Computed values

When BaSrZr$_2$O$_6$ (space group P4/mmm) (-4.5% biaxial (001) strain at constant perpendicular cell length) is calculated with DFT-LDA, the electron effective mass is 0.44 electron masses.
We ran HSE06@PBE on W2MoO9 (space group P-3m1) (+3% uniaxial strain along [0001], other dimensions held) and found that its computed smallest direct gap is 2.092 eV.
We ran SevenNet-l3i5 (machine-learned potential) on rhombohedral double perovskite Ba$_2$BiTaO$_6$ and found that its volume is 16.2 Å³ per atom.
We ran PBE0 on WMoSe$_4$ (space group Pmmn) (uniaxial strain ε = -4.5% along [001]) and found that its computed smallest direct gap is 2.224 eV. In the lab, unstrained WMoSe4 (alloy, P63/mmc) shows a smallest direct gap of 1.56 eV (optical absorption at room temperature).
We ran DFT-LDA on Nb$_3$TaO$_8$ (space group Cmmm) and found that its volume is 11.5 Å³ per atom.
We ran PET-OMAD-S (machine-learned potential) on Bi2O2Se (space group I4/mmm) and found that its lowest optical phonon at the zone centre (negative if imaginary) is 40.47 cm⁻¹.
We ran DFT (PBE) on B2 RuGa (space group Pm-3m) and found that its volume is 13.9 Å³ per atom. In the lab, it shows a volume of 13.64 Å³/atom (diffraction).
We ran GFN1-xTB (tight binding) on WMo3S8 (space group Imm2) (+2.4% biaxial strain in the (010) plane) (remark: doubtful: it relaxed to a cell whose proportions differ from the given one's by over 8%) and found that its hole mass (harmonic mean over directions) is 0.863 m_e, its energy relative to the unstrained cell is 12.10 meV/atom and its mean in-plane stress, positive in tension is 4.424 GPa.
We ran PET-OMat-S (machine-learned potential) on Cr$_2$Nb$_2$C$_3$Si (space group P3m1) and found that its volume is 11.3 Å³ per atom.
We ran PBEsol+U on CaPbHfTiO$_6$ (space group P-42$_1$m) (remark: doubtful) and found that its electron effective mass is 0.86 electron masses.
When tin dioxide (space group P6$_3$/mmc) is calculated with DFT (PBE), the computed smallest direct gap is 0.699 eV. In experiments on SnO2 (P42/mnm), the band gap is 3.6 eV (300 K, optical).
We ran DFT (PBEsol) on Cu$_2$NiSn (space group Amm2) (ε$_{biax}$ = -1% in the (001) plane) and found that its lattice constant a is 4.210 Å, its lattice constant b is 5.376 Å, its lattice constant c is 9.321 Å, its density is 9.588 g/cm³, its mean distance to the nearest neighbour is 2.561 Å and its shortest distance from Cu to its first shell of neighbours is 2.505 Å.
We ran DFT (PBE) on Cr$_2$WTa$_3$C$_6$ (space group P3) and found that its formation energy is 0.05 eV per atom.
We ran PBE+D3(BJ) on Sn$_2$CGe (space group P-4m2) (remark: without LO-TO splitting) and found that its highest zone-center phonon is 459 cm⁻¹.
When La$_4$CuAlO$_8$ (space group C2/m) (ε$_{biax}$ = +1.2% in the (010) plane) is calculated with DFT (PBEsol) (remark: doubtful), the hole mass (harmonic mean over directions) is 2.597 m_e.
We ran PET-OMAD-S (machine-learned potential) on Na2PbPBr (space group Cmmm) and found that its volume is 28.3 Å³ per atom.
We ran DFT (PBE) on tetragonal CsAuCl$_3$ perovskite (uniaxial strain ε = +1.6% along [001]) and found that its computed smallest direct gap is 0.588 eV.
We ran DFT (PBEsol) on Cr$_2$Si (space group P-3m1) (remark: doubtful) and found that its magnetic moment is 0.63 μB per atom.
We ran PET-MAD-S 1.6 (machine-learned potential) on Zn$_5$S$_3$Te$_2$ (space group R3m) (uniaxial strain ε = -3% along [11-20]) and found that its energy relative to the unstrained cell is 5.607 meV/atom and its uniaxial stress, positive in tension is -2.540 GPa.
When Sr$_2$HfTiO$_6$ (space group Amm2) (ε$_{biax}$ = -0.8% in the (010) plane) is calculated with SevenNet-0 (machine-learned potential), the volume is 13.3 Å³ per atom.
We ran r2SCAN+D3(BJ) on NbW$_2$MoSe$_8$ (space group Pmm2) (ε$_{biax}$ = +1.5% in the (010) plane) and found that its lattice constant a is 3.392 Å, its lattice constant b is 12.84 Å, its lattice constant c is 5.874 Å, its density is 7.711 g/cm³, its mean distance to the nearest neighbour is 2.545 Å and its shortest distance from W to its first shell of neighbours is 2.532 Å.
When SnZnO$_2$ (space group P4mm) is calculated with optB88-vdW, the electron effective mass is 0.34 electron masses.
When niobium phosphide (space group P-6m2) (at a pressure of 2.5 GPa) is calculated with DFT (PBEsol), the lattice constant a is 3.272 Å, the lattice constant c is 3.315 Å, the density is 6.692 g/cm³, the mean distance to the nearest neighbour is 2.513 Å and the mean distance from the Nb site to its 6 nearest neighbours is 2.513 Å. In experiments on NbP (tetragonal, I41md) at ambient pressure, the density is 6.5 g/cm³ (298 K).
When TaTi$_4$C$_5$ (space group I4/mmm) is calculated with PET-MAD-S 1.6 (machine-learned potential), the volume is 10.4 Å³ per atom.